DFT results

With SevenNet-l3i5 (machine-learned potential), we obtain for tetragonal Al5 Ni1 (space group #123) a shear modulus (VRH average) of 28.14 GPa, an aggregate Young's modulus Y (VRH) of 77.52 GPa, an elastic stiffness coefficient c11 of 162.9 GPa, an elastic stiffness coefficient c12 of 97.45 GPa, an elastic stiffness coefficient c13 of 81.13 GPa and an elastic stiffness coefficient c33 of 121.2 GPa.
In experiments on unstrained AuGa2 (Fm-3m), the volume is 18.57 Å³/atom (diffraction). Calculations on AuGa2 (space group Fm-3m) (-1.2% uniaxial strain along [001]) with CHGNet 0.3.0 (machine-learned potential) yield a volume per atom of 20 Å³ per atom.
With DFT (PBEsol), we obtain for rhombohedral Ni1 Pt1 Si4 (space group #166) a near-Fermi-level density of states (DOS, window half-width ≈ 0.2 eV) of 0.325 states/eV per atom.
Calculations on tetragonal Cd2 Li1 P2 (space group #139) (on the lattice of LiCu2P2) with DFT (PBE) yield a near-Fermi-level density of states (DOS, window half-width ≈ 0.2 eV) of 0.356 states/eV per atom.
Calculations on L12 Pt3Cd with DFT (r2SCAN) yield a near-Fermi-level density of states (DOS, window half-width ≈ 0.4 eV) of 0.777 states/eV per atom.
Measurements on unstrained C1 Mo1 V1 (hexagonal) find a band gap of 0 eV (a metal, no gap). With DFT (r2SCAN), we obtain for trigonal C1 Mo1 V1 (space group #156) (on the lattice of TaVC) a computed bandgap energy of 0.0 eV.
Calculations on tetragonal Hf2 N4 Ta1 Ti1 (space group #119) with PET-MAD-S 1.6 (machine-learned potential) yield a heat of formation of -1.7 eV per atom.
With DFT-LDA, we obtain for Ni3Si (space group Pm-3m) (+1.6% uniaxial strain along [111]) a volume per atom of 10 Å³ per atom.
With GW (G0W0 from PBE), we obtain for rhombohedral C1 N1 Na1 O1 (space group #160) (at 2 GPa) a computed Eg^dir of 7.970 eV.
With DFT (PBEsol), we obtain for rock-salt YS (-1.6% biaxial strain in the (001) plane) a basal-plane ρλ of 9.329 10⁻¹⁶ Ω m², a ρ0λ along c of 9.793 10⁻¹⁶ Ω m², a ΔE vs. the undeformed cell of 9.834 meV/atom and an average in-plane stress (tensile positive) of -5.028 GPa.
With PET-OMat-S (machine-learned potential), we obtain for InAl2Sb3 (space group P3m1) a mean κ_lat (T = 300 K) of 12.01 W/mK, a lattice contribution to the thermal conductivity normal to the c axis at room temperature of 13.46 W/mK, a κph ∥ c at room temperature of 9.091 W/mK and an isotopically pure lattice thermal conductivity κ_pure at room temperature, averaged over x, y and z of 12.14 W/mK.
With hybrid DFT (HSE06), we obtain for antifluorite Li2Se (space group Fm-3m) a computed bandgap energy of 3.8 eV.
With PET-OMAD-S (machine-learned potential), we obtain for tetragonal Cd1 S1 Se2 Zn2 (space group #119) a K0 of 62 GPa.
When Na (bcc, Im-3m) at ambient pressure is measured, the plasma energy is 5.71 eV (optical). With WC, we obtain for bcc Na (at 4 GPa) a near-Fermi-level density of states (DOS, window half-width ≈ 0.2 eV) of 0.381 states/eV per atom, a mean magnitude of the group velocity on the Fermi surface of 11.64 10⁵ m/s, an intraband plasma frequency ωp (isotropic average) of 6.972 eV and a product of resistivity and electron mean free path, averaged over directions of 11.47 10⁻¹⁶ Ω m².
With PBE+D4, we obtain for tetragonal As1 B2 Sb1 (space group #115) (+1.2% biaxial strain in the (001) plane) (remark: without LO-TO splitting) a highest optical phonon frequency at Γ of 667 cm-1.
Calculations on rhombohedral Li1 S2 Y1 (space group #166) with DFT (PBEsol) yield a shear modulus (VRH average) of 32.84 GPa, an aggregate Young's modulus Y (VRH) of 81.54 GPa, an elastic stiffness coefficient c11 of 120.1 GPa, an elastic stiffness coefficient c12 of 33.02 GPa and an elastic stiffness coefficient c13 of 25.38 GPa.
Calculations on tetragonal As1 C1 Hf1 Zr1 (space group #123) with DFT (r2SCAN) yield a K0 of 167 GPa.
When unstrained Rb2Se (Fm-3m) is measured, the volume is 42.97 Å³/atom (diffraction). Calculations on cubic Rb2Se (-2.25% biaxial strain in the (001) plane) with PET-OMat-S+D3(BJ) (machine-learned potential) yield a volume per atom of 41 Å³ per atom.
Experimentally, PdO (P42/mmc) at ambient pressure has a highest zone-centre phonon of 651 cm⁻¹ (single crystal, polarized Raman scattering). Calculations on tetragonal PdO (space group P42/mmc) (at 15 GPa) with RPBE (remark: without LO-TO splitting) yield a highest optical phonon frequency at Γ of 612 cm-1.
With DFT (PBE), we obtain for trigonal ordered In0.5Al0.5N (space group #156) a heat of formation of -0.6 eV per atom.
With PET-MAD-S 1.6 (machine-learned potential), we obtain for vacancy-ordered double perovskite Rb2PtCl6 (space group #225) a shear modulus (VRH average) of 7.78 GPa, an aggregate Young's modulus Y (VRH) of 19.57 GPa, an elastic stiffness coefficient c11 of 20.52 GPa, an elastic stiffness coefficient c12 of 9.89 GPa, an elastic stiffness coefficient c44 of 10.04 GPa and a Poisson's ratio (Hill) of 0.257.
With DFT (PBEsol), we obtain for cubic Li1 Na1 Se1 (space group #216) a shear modulus (VRH average) of 12.80 GPa, an aggregate Young's modulus Y (VRH) of 33.52 GPa, a maximum zone-centre vibrational frequency of the computational cell of 334.0 cm-1, a mixing energy relative to Li2Se and Na2Se in the Fm-3m structure of 62.13 meV/atom, a Poisson's ratio (Hill) of 0.309 and a longitudinal sound speed in the polycrystalline material of 4.123 km/s.
Experiment gives unstrained GaSb (zinc blende, F-43m) a highest zone-centre phonon of 225.6 cm⁻¹ (Raman scattering). Calculations on zinc-blende GaSb (space group #216) (-1% biaxial strain in the (001) plane) with DFT (PBEsol) (remark: without LO-TO splitting) yield a highest optical phonon frequency at Γ of 224 cm-1.
With DFT (r2SCAN), we obtain for cubic KTaO3 (+2.4% biaxial strain in the (001) plane) a ΔE vs. the undeformed cell of 21.10 meV/atom and an average in-plane stress (tensile positive) of 10.77 GPa.